Calculations on Pt2SSe2Te in Cm with PBE yield a formation energy of -0.35 eV per atom.

With PBEsol, we obtain for Ti2Pd3Si2 in R3m a formation energy of -0.64 eV per atom.

With AM05, we obtain for HfTiSi2 in P2_1/m (remark: doubtful: it includes the strain energy of another functional's geometry) a formation energy of -0.88 eV per atom.

With PBE, we obtain for Cs4AgAu3O4 in Fmm2 (remark: doubtful: it includes the strain energy of another functional's geometry) a formation energy of -0.84 eV per atom.

Calculations on Co2Ni2AsP3 in Pmm2 with PET-OMat-S (machine-learned potential) yield a formation energy of -0.40 eV per atom.

Calculations on HfTiGe2Si2 in C2 with r²SCAN (remark: doubtful: it includes the strain energy of another functional's geometry) yield a formation energy of -0.41 eV per atom.

With LDA, we obtain for GaAl3P3As in R3m a formation energy of -0.51 eV per atom.

With PBEsol, we obtain for HfZr3Al12 in Amm2 (remark: doubtful: it relaxed to a cell whose proportions differ from the given one's by over 8%) a formation energy of -0.48 eV per atom.

Calculations on BaSrNF in R3m with PBE+D4 (remark: doubtful: it includes the strain energy of another functional's geometry) yield a formation energy of -1.85 eV per atom.

Calculations on Nb3W2C2N3 in P3m1 with PBE yield a formation energy of -0.70 eV per atom.

With PBEsol, we obtain for BaAlSi in P-6m2 a formation energy of -0.41 eV per atom.

With PBEsol, we obtain for beta-MoGe2 in I4/mmm (remark: doubtful: it includes the strain energy of another functional's geometry) a formation energy of -0.23 eV per atom.

Calculations on a 2D form of Bi2TaNbSe8 with PET-OMAD-S+D3(BJ) (machine-learned potential) yield a formation energy of -0.28 eV per atom.

Calculations on 4Hb-TaSe2 with MACE-MPA-0 (machine-learned potential) (remark: doubtful: it includes the strain energy of another functional's geometry) yield a formation energy of -0.79 eV per atom.

With SevenNet-0+D3(BJ) (machine-learned potential), we obtain for NaMo3S3 in P6_3/m a formation energy of -0.86 eV per atom.

Calculations on TiSiO4 in P2/c with SCAN (remark: doubtful: it includes the strain energy of another functional's geometry) yield a formation energy of -3.10 eV per atom.

With PBE, we obtain for YGaO3 in I4/mcm a formation energy of -2.56 eV per atom.

Calculations on CoNi2PdGe2Si2 in Pm with PBEsol yield a formation energy of -0.43 eV per atom.

Calculations on MgZn3S4 in P-43m with LDA yield a formation energy of -1.05 eV per atom.

Calculations on Ga2Al3As4Sb in R3m with MACE-MPA-0 (machine-learned potential) yield a formation energy of -0.37 eV per atom.

Calculations on ZrTiW12 in Cmmm with TPSS (remark: doubtful: it includes the strain energy of another functional's geometry) yield a formation energy of 0.03 eV per atom.

With PBE, we obtain for VW in Cmmm a formation energy of -0.06 eV per atom.

Calculations on Cd3Ga2GeO8 in Cm with r²SCAN (remark: doubtful: it includes the strain energy of another functional's geometry) yield a formation energy of -1.57 eV per atom.

Calculations on GaAlN2 in R-3m with PBE+D3(BJ) (remark: doubtful: it includes the strain energy of another functional's geometry) yield a formation energy of -0.71 eV per atom.

Calculations on VCo3 in I4/mmm with PBEsol yield a formation energy of -0.15 eV per atom.

Calculations on BiSbSeTe2 in R3m with PET-MAD-S 1.6+D3(BJ) (machine-learned potential) yield a formation energy of -0.29 eV per atom.

With PBEsol, we obtain for Na3Li3CdBr8 in C2/m a formation energy of -1.52 eV per atom.

Calculations on a sheet of 3R-NbS2 in R3m (1 layer) with PET-OMAD-S (machine-learned potential) (remark: doubtful: it includes the strain energy of another functional's geometry) yield a formation energy of -1.10 eV per atom.

With LDA, we obtain for Co2PdNi2 in I4mm a formation energy of 0.06 eV per atom.

Calculations on Y2Sc5InN8 in C222 with SevenNet-0 (machine-learned potential) yield a formation energy of -1.60 eV per atom.

With r²SCAN, we obtain for Zn3CdO4 in P-43m (remark: doubtful: it includes the strain energy of another functional's geometry) a formation energy of -1.50 eV per atom.

Calculations on beta-Li3PO4 in Pmn21 with LAK (remark: doubtful: it includes the strain energy of another functional's geometry) yield a formation energy of -2.68 eV per atom. As measured, it has a formation enthalpy of -2096 kJ/mol (powder, 298.15 K, evaluated thermochemical data).